[SCAN0] BeMn2Se2Te (space group P3m1, no. 156) (remark: not the ground state): theoretical Eg = 2.99 eV
[DD-r2SCANH] calcium metatantalate (space group C2/m, no. 12): theoretical Eg = 6.94 eV; vs experiment: CaTa2O6 (phase not stated): band gap 4.0 eV
[SevenNet-l3i5 (machine-learned potential)] Sr2Ni3ZnGe4 (space group P-4m2): ΔHf = -0.47 eV/atom
[MS-B86bl] SrSnZr2O6 (space group R3, no. 146), 8 GPa: electron effective mass = 0.71 m_e
[SG4] lead pyrotantalate (space group C2/m, no. 12): theoretical Eg = 2.91 eV
[PET-OMat-S+D3(BJ) (machine-learned potential)] Li2Ta2SeTe3 (space group P3m1), at 1 GPa: average volume per atom = 20.0 Å³ per atom
[HSE06 hybrid DFT] AlB2-type yttrium disilicide: theoretical Eg = 0.00 eV; vs experiment: YSi2 (phase not stated): band gap 0 eV (metallic, no gap)
[r2SCAN+D3(BJ)-ATM] C14H12Br4 (space group P-1, no. 2): average volume per atom = 12.3 Å³ per atom; vs experiment: volume 12.28 Å³/atom (100 K, diffraction)
[r2SCAN meta-GGA] Au6Sn5 (space group C2/c, no. 15): N(E) within ~0.4 eV of EF = 0.353 states/eV per atom
[HSE06+BSE] AuInS2 (space group P42/m, no. 84): binding energy Eb of the lowest-energy direct exciton = 0.867 eV, EX (lowest bright state) = 3.371 eV, n_BSE(589 nm) = 2.333
[rVV10] C14H18Ag2Cl4As2 (space group C2/m): average volume per atom = 12.3 Å³ per atom
[GGA-PBEsol] Co4CuSe8 (space group F-43m), +1.2% uniaxial strain along [001]: average volume per atom = 18.0 Å³ per atom